Calculated properties

* RbLu2CuSe3S (Cmcm): hybrid DFT (HSE06) theoretical direct gap E_g^dir 2.10 eV, theoretical E_g^SOC 1.97 eV
* paradamite (Zn2(AsO4)(OH)): hybrid DFT (HSE06) theoretical direct gap E_g^dir 4.59 eV, theoretical E_g^SOC 4.51 eV
* Na2LiGaF6 (P21/c): DFT (r2SCAN) theoretical direct gap E_g^dir 7.54 eV
* Na3PbIn3I8 (R-3m): r2SCAN+rVV10 theoretical direct gap E_g^dir 2.56 eV, theoretical E_g^SOC 1.84 eV
* Sc(IO3)3 (R-3): hybrid DFT (HSE06) theoretical direct gap E_g^dir 5.28 eV, theoretical E_g^SOC 5.22 eV, theoretical SOC-corrected minimum direct gap 5.22 eV [measured: Sc(IO3)3 (P63): band gap = 4.52 eV (UV-vis-NIR optical absorption edge)]
* Zn2MnTeO6 (C2/c): r2SCAN+U theoretical direct gap E_g^dir 1.02 eV, theoretical E_g^SOC 0.87 eV
* MgBeSe2 (I-42d): hybrid DFT (HSE06) theoretical direct gap E_g^dir 3.65 eV, theoretical E_g^SOC 3.52 eV, theoretical SOC-corrected minimum direct gap 3.52 eV
* C8H14N2O2 (P-1): hybrid DFT (HSE06) theoretical direct gap E_g^dir 4.30 eV, theoretical E_g^SOC 4.27 eV